| formula | symmetry | lab value | method | result |
|---|---|---|---|---|
| ceria (CeO2) | Fm-3m | shear modulus 82.7 GPa (cubic fluorite, ceramic, ultrasonic shear sound speed and XRD density), Young's modulus 249 GPa (fluorite, polycrystal, 298 K) | r²SCAN | shear modulus 78 GPa; Young's modulus 206 GPa |
| AgNb2O6 | Pbcn | - | HSE06 | theoretical least direct gap 2.19 eV |
| AgSbSiO5 | Pnna | - | r²SCAN | magnetic moment 0.00 μB per atom |
| Zr2SiAsSeS | P-4m2 | - | LDA | shear modulus 67 GPa; Young's modulus 172 GPa |